First-principles data

With LDA, we obtain for Ag3CuNi2Sn2 in P-4m2 an average DOS within approximately ±0.2 eV of the Fermi level of 0.462 states/eV per atom.
Calculations on Co in Fm-3m with PBE yield an average DOS within approximately ±0.2 eV of the Fermi level of 1.192 states/eV per atom, a mean Fermi velocity ⟨v_F⟩ of 3.674 10⁵ m/s, a spin polarization near the Fermi level of -74.48 %, a largest single-site spin moment (m_max) of 1.642 μB, a ħω_p (directional average) of 7.424 eV and a ρ_0λ averaged over transport directions of 4.562 10⁻¹⁶ Ω m². Experiment gives Co (P63/mmc) a plasma energy of 3.97 eV (Drude fit by eye to infrared optical constants) and a product of resistivity and mean free path of 12.2 10⁻¹⁶ Ω m² (film, by Fuchs' model, Fuchs-Sondheimer fit of resistivity against thickness). Experiment gives Co (cubic close-packed (fcc), nanocrystalline, Fm-3m) an ordered moment of 1.8 μB (film, 21.6 nm, for Co, 300 K, SQUID magnetometry).
With r²SCAN+rVV10, we obtain for 1T-VTe2 in P-3m1 (+3% uniaxial strain along [0001], other dimensions held) a computed E_gap of 0.00 eV.
Calculations on TaSi4C5 in R3m with PET-MAD-S 1.6 (machine-learned potential) yield a C44 of 106.7 GPa, a Poisson's ratio from the Hill-averaged bulk and shear moduli of 0.220, a polycrystalline P-wave velocity of 8.648 km s⁻¹, a transverse elastic wave velocity in the polycrystal of 5.184 km s⁻¹ and a Debye temperature Θ_D from the average sound velocity of 765.5 K.
With HSE06@PBE, we obtain for Cs2Ge2Cl3Br3 in Cm (at 0.5 GPa) a computed E_gap of 1.10 eV.
Calculations on SnSi3Ge4 in P-43m (+2% biaxial strain in the (001) plane, other dimensions held) with PBEsol yield a mean NN distance of 2.473 angstrom, a shortest Ge–neighbor distance in the first coordination shell of 2.454 angstrom and a d_max from Ge to its first coordination shell of 2.602 angstrom.
Calculations on GaAlN2 in P3m1 (+3.6% uniaxial strain along [1-100]) with PBE+D3(BJ) yield an average volume per atom of 11.4 Å³/atom.
Calculations on fcc Cu with SevenNet-l3i5 (machine-learned potential) yield an average volume per atom of 11.8 Å³/atom. Experimentally, it has a volume of 11.79 Å³/atom (293 K, diffraction).
With PBEsol, we obtain for Bi2ScAlO6 in P-6m2 a ΔE_f of -2.19 eV atom⁻¹.
With r2SCAN, we obtain for Sc3Si2N3O4 in I-4m2 (remark: doubtful) a hole effective mass (harmonic mean over directions) of 1.101 m₀.
With PBE, we obtain for CdZnGe2O6 in R3 a ΔE_f of -1.48 eV atom⁻¹.
Calculations on wurtzite GaN (+2% [1-100] uniaxial strain) with PET-OMat-S (machine-learned potential) yield an average volume per atom of 11.9 Å³/atom. When unstrained GaN (P63mc) is measured, the volume is 11.52 Å³/atom (diffraction).